27R-SiC in R3m, -0.8% uniaxial strain along [11-20]
functional: Vashishta (force field)
volume: 10 Å^3/atom
observed: unstrained SiC (27-layer polytype, R3m): volume 10.34 Å³/atom (diffraction)

ordered SrZr₀.₅Ti₀.₅O₃ in P4/mmm, P4/mmm order with 67% unlike pairs
functional: GGA-PBEsol
volume: 13 Å^3/atom